Simulation summary

According to r2SCAN meta-GGA, Mg₄PdIn₂ (space group Cmmm) has a magnitude of e²qQ/h at the In site of 148 MHz and a highest pure quadrupole resonance frequency of indium of 23.2 MHz.
At the r²SCAN+rVV10 level, K₂ZnSn₂Se₆ (space group P4/ncc) shows a mean K Bader volume of 21.2 Å³, a mean Zn Bader volume of 14.5 Å³, a mean Sn Bader volume of 20.2 Å³ and a mean Se Bader volume of 36.9 Å³.
According to r2SCAN meta-GGA, K2SeS2O6 (space group P21/c) has an atomic volume of 19 Å³/atom. Experimentally, it has a volume of 18.40 Å³/atom (diffraction).
According to r²SCAN+rVV10, Cs3Ce2ZrS6 (space group C2/m) has a S 3p orbital occupancy per atom of 4.8 and an occupied S 3p band centre relative to E_F of -3.97 eV.
At the r2SCAN meta-GGA level, Ca3RuN3 (space group Cmcm) shows a theoretical smallest direct gap of 0.12 eV.
According to r2SCAN meta-GGA, BaZn₂AlSi (space group I4mm) has an ω_p of 4.34 eV, a square root of the mean-square Fermi velocity of 6.97 ×10⁵ m/s, a figure of merit ρ_0λ of 19.5 ×10⁻¹⁶ Ω m², a ħω_p,min of 3.39 eV, a maximum plasma frequency of 4.74 eV and a resistivity–mean free path product along the best axis of 17.4 ×10⁻¹⁶ Ω m².
According to r2SCAN meta-GGA, Ca4PdZn3 (space group Pmm2) has a mean Ca Bader volume of 16.5 Å³, a mean Pd Bader volume of 36.3 Å³ and a mean Zn Bader volume of 33.8 Å³.
At the r2SCAN meta-GGA level, BaP₁₀ (space group Cmc2₁) shows a band-gap shift per unit pressure of -108 meV/GPa, a theoretical derivative of the band gap with respect to ln V of 2.78 eV, a theoretical dE_g^dir/d ln V of -0.30 eV and a bulk modulus of elasticity of 25.8 GPa.
According to r2SCAN meta-GGA, ZrNbGe (space group Pnma) has a (ρλ)_max (worst transport axis) of 31.0 ×10⁻¹⁶ Ω m².
According to r2SCAN meta-GGA, Li6Zn3(BO3)4 (space group P-1) has a conduction-band effective mass 15° off the ac-plane normal of 0.51 mₑ and an effective electron mass m*_e (⊥ to that direction) of 0.63 mₑ.
At the r²SCAN+rVV10 level, PtSbS₄ (space group C2/m) shows a Pt-5d N(E_F) per eV per Pt atom of 0.41, a Sb-5s N(E_F) per eV per Sb atom of 0.69, a Sb-5p N(E_F) per eV per Sb atom of 0.059 and a S-3p N(E_F) per eV per S atom of 0.64.
According to r²SCAN+U, La2AlVO6 (space group P21/c) has a magnitude of e²qQ/h at the Al site of 0.685 MHz, a highest pure quadrupole resonance frequency of aluminum of 0.183 MHz, a V_zz at the V nucleus of -7.67 ×10²¹ V/m², a η_Q(V) of 0.13, a magnitude of e²qQ/h at the V site of 9.64 MHz and a highest pure quadrupole resonance frequency of vanadium of 2.06 MHz.
According to r2SCAN meta-GGA, Y5ScAl6 (space group Immm) has an imaginary dielectric function ε_2 (interband only) at 0.5 eV of 6.7, an imaginary dielectric function ε_2 (interband only) at 0.75 eV of 13, an imaginary dielectric function ε_2 (interband only) at 1 eV of 18, an imaginary dielectric function ε_2 (interband only) at 1.25 eV of 31, an imaginary dielectric function ε_2 (interband only) at 1.5 eV of 37 and an imaginary dielectric function ε_2 (interband only) at 2 eV of 29.
At the HSE06 hybrid DFT level, Na2FeF5 (space group C2/c) shows a theoretical smallest direct gap of 4.98 eV.
According to r²SCAN+rVV10, SnGe2TeSe2 (space group Cmc21) has a Sn 5s orbital occupancy per atom of 1.8, a Sn 5s-band center vs. VBM (occupied states) of -6.34 eV, a Sn 5p orbital occupancy per atom of 2.0, a Ge 4s orbital occupancy per atom of 1.9, a Ge 4s-band center vs. VBM (occupied states) of -7.53 eV and a Ge 4p orbital occupancy per atom of 2.0.
At the r²SCAN+rVV10 level, PtCr₂Te₆ (space group P3̄1m) shows an atomic volume of 26 Å³/atom.
According to r²SCAN+rVV10, Cs₂ZnBiH (space group P2₁/m) has a mean Bader effective charge Q_B of Cs of 0.71 e, a mean Bader effective charge Q_B of Zn of 0.21 e, a mean Bader effective charge Q_B of Bi of -1.08 e and a mean Bader effective charge Q_B of H of -0.55 e.
At the r2SCAN meta-GGA level, TaNb₃Ga₂ (space group Cmmm) shows a (ρλ)_max (worst transport axis) of 18.1 ×10⁻¹⁶ Ω m².
According to r²SCAN+rVV10, SnBiAs (space group C2/m) has an ω_p of 4.50 eV, a square root of the mean-square Fermi velocity of 6.92 ×10⁵ m/s, a figure of merit ρ_0λ of 17.5 ×10⁻¹⁶ Ω m², a ħω_p,min of 3.97 eV, a maximum plasma frequency of 5.05 eV and a resistivity–mean free path product along the best axis of 14.2 ×10⁻¹⁶ Ω m².
At the r²SCAN+rVV10 level, K₄U₃ZrSe₈ (space group R3̄m) shows a modulus of the U atomic spin moment with SO coupling of 2.47 μ_B and a modulus of the Zr atomic spin moment with SO coupling of 0.60 μ_B.
At the r²SCAN+rVV10 level, K₄La₃ScS₈ (space group R3̄m) shows an electron effective mass m_n* (density of states) of 0.75 mₑ, an electron effective density of states (Nc) at 300 K of 1.6e+19 per cm³, a spacing of the two lowest CBs of 0.15 eV, a hole eff. mass of 1.2 mₑ, a m_h* (DOS) of 2.2 mₑ and an effective DOS N_v (T = 300 K) of 8.3e+19 per cm³.
According to r2SCAN meta-GGA, ZrTiAu₂Ge₄ (space group P4mm) has a mean Zr Bader volume of 14.5 Å³, a mean Ti Bader volume of 11.1 Å³, a mean Au Bader volume of 18.9 Å³ and a mean Ge Bader volume of 19.0 Å³.
At the r2SCAN meta-GGA level, Pt3AlSi5 (space group C2/c) shows a bandgap calculated with spin–orbit coupling (SOC) of 0.00 eV.
According to r²SCAN shifted to the HSE06 gap + spin-orbit coupling, ThH2Po (space group Pmmn) has an a-axis refractive index at 589 nm of 4.50, a refractive index at 589 nm for light polarized along b of 4.60 and a RI at 589 nm (along c) of 5.13.